Calculated properties

Calculations on Sr2CoPtO6 in I4/m with DFT-LDA yield a net moment of 0.3 μB per atom.
With DFT-LDA, we obtain for the (001) surface of ZrIr4Sn6 in I-42m (14.4 Å film) a work function of 4.7 eV.
Calculations on a (1 0 0)-oriented Sr5CaZn6 surface in Cmmm (8.0-Å-thick slab) with AM05 yield a surface energy of 0.8 J/m².
Calculations on D024 TiPd3 in P63/mmc with HISS yield a theoretical band gap of 0.0 eV.
With HSE06 hybrid DFT, we obtain for ordered Rb0.5K0.5N3 in I422 an elastic Debye temperature of 265.1 K.
Calculations on the (100) surface of Ta2NbO6 in P42/mnm (9.9 Å film) with r2SCAN meta-GGA yield an ionization potential of 5.1 eV.
With DFT (PBEsol), we obtain for substitutional chromium on the tungsten site in W3Ag in Pm-3m (1-in-24 replacement) a density of states within about 0.4 eV of the Fermi level of 0.614 states/eV per atom.
Calculations on Sb substituting for Bi in PtBiSe in P213 (1 in 8) with HSE06 hybrid DFT yield a substitution energy of -0.3 eV.
With OFR2, we obtain for a neutral Sb vacancy (next to 2 Ga and 2 In) in In4Ga2As3Sb3 in Pm (24-atom cell) a density of states within about 0.4 eV of the Fermi level of 0.198 states/eV per atom.
Calculations on the (10-10) surface of Mg3RhPt2 in P-3m1 (11.4 Å film) with HSE06 hybrid DFT yield a density of states within about 0.2 eV of the Fermi level of 0.260 states/eV per atom.
With r2SCAN meta-GGA, we obtain for S substituting for P in BaV2P2 in I4/mmm (1 in 10) a lattice constant a of 3.795 Å, a lattice constant c of 13.62 Å, a mean distance from the doped site to its 4 nearest neighbours of 2.388 Å and a change in volume per atom of -0.673 %.
With PET-OMat-S (machine-learned potential), we obtain for a substitutional lithium atom in alpha-elemental tin in Fd-3m (1-in-32 replacement) a substitution energy of 0.6 eV.
Calculations on a slab cut parallel to the (010) plane of Sc4FeGa (thickness: approx. 12 Å, indexing: ordered cell) with DFT (PBEsol) yield a work function of 3.4 eV.
With r2SCAN meta-GGA, we obtain for Al7P5As2 in Cm a lattice constant a of 17.05 Å, a lattice constant b of 3.915 Å and a lattice constant c of 9.583 Å.
Calculations on substitutional cadmium on the zinc site (site 1 of 2) in Zn3Ta2O8 in C2/c (1-in-6 replacement) with HSEsol+SOC yield a theoretical widest gap near the Fermi level of 5.045 eV and a theoretical gap between filled and empty levels of 5.045 eV. In the lab, undoped Zn3Ta2O8 (C2/c) shows a band gap of 4.5 eV (powder, UV-Vis diffuse reflectance).
With DFT (PBEsol), we obtain for KIrSe2 in R-3m a volume of 22 Å³ per atom.
With HSE12, we obtain for a (11-20)-oriented LiAuH2 surface in R-3m (4.7-Å-thick slab) a theoretical smallest direct gap of 3.151 eV.
With DFT (PBEsol), we obtain for WPdSi in Pnma an energy of formation of -0.3 eV per atom.
Calculations on a (1 1 0)-oriented ScZrRuGa surface in P4mm (6.9-Å-thick slab) with DFT (PBEsol) yield a theoretical band gap of 0.0 eV.
Calculations on a neutral oxygen interstitial in RbFeGaF6 in P312 (27 atoms per supercell, pure elements as reference) with HSE06 hybrid DFT (remark: doubtful: it includes the strain energy of another functional's geometry) yield a defect formation energy of 0.4 eV.
Calculations on Ca2Ti3O8 in C2/m with HSE06 hybrid DFT yield a theoretical band gap of 4.5 eV.
With HSE06 hybrid DFT, we obtain for a (11-20)-oriented LaRhGa surface in P63/mmc (6.5-Å-thick slab) (remark: doubtful: it includes the strain energy of another functional's geometry) a surface energy of 1.3 J/m².
With vdW-DF, we obtain for CoIrGeSi3 in Cm a density of states within about 0.4 eV of the Fermi level of 0.343 states/eV per atom.
With CAM-B3LYP, we obtain for Sr2B4SnPbS12 in P-1 (remark: doubtful: it includes the strain energy of another functional's geometry) an energy of mixing from SrB2PbS6 and SrB2SnS6 in the R-3 structure of 2.020 meV/atom.
With r2SCAN meta-GGA, we obtain for a (1 0 0)-oriented MgLaIrSi2 surface in I-4m2 (6.2-Å-thick slab) a surface energy of 1.5 J/m².
With r2SCAN meta-GGA, we obtain for Ni2Cu4Al9 in P-3m1 a density of states within about 0.4 eV of the Fermi level of 0.212 states/eV per atom.
With DFT (PBEsol), we obtain for substitutional sodium on the nickel site in L12 Ni3Fe (1-in-24 replacement) a substitution energy of 2.9 eV.
With DFT (PBEsol), we obtain for Ti2Pt3Zn2 in R-3m a density of states within about 0.2 eV of the Fermi level of 0.580 states/eV per atom, an elastic constant C11 of 268.3 GPa, an elastic constant C12 of 145.4 GPa, an elastic constant C13 of 96.63 GPa, an elastic constant C33 of 264.1 GPa and an elastic constant C44 of 0.63 GPa.
With TM, we obtain for SrRhCoAs2 in I-4m2 (remark: doubtful: it includes the strain energy of another functional's geometry) an energy of formation of -0.7 eV per atom.
Calculations on a neutral titanium-on-barium antisite (site 1 of 2) in Ba3Ti2MnO9 in P-3m1 (periodic cell with 45 atoms) with r2SCAN0 yield a net spin moment of the cell of 11 μB and a largest spin moment on one atom of 2.874 μB.
Calculations on MgMnNi2N in P4/mmm with r2SCAN meta-GGA yield a density of states within about 0.4 eV of the Fermi level of 0.569 states/eV per atom, a spin polarisation near the Fermi level of -17.76 %, a shear modulus (Hill average) of 73.31 GPa, a Young's modulus (Hill average) of 189.9 GPa, an elastic constant C11 of 264.1 GPa and an elastic constant C12 of 104.9 GPa.
With OFR2, we obtain for K2Cd3SnP4 in P1 a theoretical gap between filled and empty levels of 0.000 eV.